- MnNi in P4/mmm, no. 123: rev-vdW-DF2 (remark: in its own antiferromagnetic order) net moment 0.00 μB/atom
- chalcopyrite AgFeSe2: DFT (PBE) energy of formation -0.17 eV/atom
- ilmenite NiO3Ti in R-3, no. 148, structure from r2SCAN with a Hubbard U correction: HISS theoretical least direct gap 5.14 eV
- cubic AgCl6Cs2In: RPBE lattice constant a 10.987 Å; vs observed: a = 10.481 Å (cubic double perovskite (elpasolite), powder XRD)
- CuSiO3·H2O dioptase: r2SCAN meta-GGA volume 9.9 Å³/atom; vs observed: volume 9.92 Å³/atom (diffraction)
- Ge3La5 in P63/mcm, no. 193: PBE0 volume 30.8 Å³/atom
- pyrochlore Nd2O7Zr2: r2SCAN+D3 (remark: the highest of several) LO phonon at Γ 673 cm⁻¹
- zinc-blende AlSb: r2SCAN+D4 longitudinal speed of sound 4.88 km/s, transverse speed of sound 2.78 km/s, Debye temperature 297 K; vs observed: longitudinal speed of sound 4.91 km/s, transverse speed of sound 2.84 km/s, Debye temperature 292 K (referred to 0 K)
- Ag2NbP2S8 in Pnma, no. 62: DFT (PBE) lattice constant a 12.511 Å, lattice constant b 26.872 Å, lattice constant c 6.891 Å; vs observed: a = 12.219, b = 26.372, c = 6.752 Å (diffraction, on the paper's own axes)
- gamma-CuBr in F-43m: optB88-vdW isotropic shear modulus 10.1 GPa, isotropic Young's modulus 28.2 GPa, isotropic Poisson's ratio 0.398, elastic constant C11 53.5 GPa, elastic constant C12 42.8 GPa, elastic constant C13 42.8 GPa; vs observed: C11 43.5 GPa, C12 34.9 GPa
- alpha-MoO3 in Pnma, no. 62, geometry: r2SCAN-rVV10: QSGW theoretical least direct gap 5.58 eV; vs observed: MoO3 (orthorhombic alpha-MoO3, Pnma): smallest direct gap 3.2 eV (nanostructure, diffuse reflectance spectroscopy)
- CsSmCdSe3 in Cmcm, on the r2SCAN+rVV10 structure: CAM-B3LYP (remark: 4f levels left out) theoretical least direct gap 5.62 eV; vs observed: band gap 2.45 eV (single crystal, (001) face)
- CdCl2-type Cl2Co: BLYP (remark: it relaxed far from the starting structure) static permittivity 4.8
- B11Ba4FO20 in Cmc21, no. 36: RPBE (remark: it relaxed far from the starting structure) lattice constant a 19.312 Å, lattice constant b 11.065 Å, lattice constant c 8.865 Å; vs observed: a = 18.811, b = 10.715, c = 8.603 Å (296 K, diffraction, on the paper's own axes)
- vacancy-ordered double perovskite Cs2TeBr6 in Fm-3m: r2SCAN+D4 energy of formation -1.24 eV/atom
- Cr3Si-type AlMo3: PET-OMATPES (a learned potential that was trained on r2SCAN), at its own relaxed structure and not DFT's volume 15.2 Å³/atom
- CsCuS6 in P-1, no. 2: r2SCAN meta-GGA cohesive energy 3.19 eV per atom
- Hg3Se4Tl2 in C2/c, no. 15: optB88-vdW lattice constant a 12.245 Å, lattice constant b 7.058 Å, lattice constant c 13.581 Å, cell angle β 116.58 degrees
- α-Cd3P2 in P42/nmc, no. 137: DFT (PBEsol) lattice constant a 8.699 Å, lattice constant c 12.216 Å; vs observed: a = 8.754, c = 12.267 Å (diffraction)
- CY2 electride in R-3m, no. 166: r2SCAN+D4 energy of formation -0.42 eV/atom
- beta-BiKSe2, geometry: r2SCAN-rVV10: GLLB-SC theoretical band gap 2.34 eV; vs observed: band gap 1.09 eV (powder, diffuse reflectance)
- hexagonal FeGe in P6/mmm, no. 191: PBE+D3 spin moment of Fe 1.44 μB; vs observed: ordered moment 1.5 μB (B35-type hexagonal kagome (CoSn type), single crystal, for Fe, neutron scattering)
- In2O16Rb2Te6 in P-1, no. 2, r2SCAN-optimized structure: evGW0 theoretical least direct gap 5.46 eV
- B1 HfN: optB88-vdW bulk modulus 278 GPa; vs observed: bulk modulus 306 GPa (rock salt)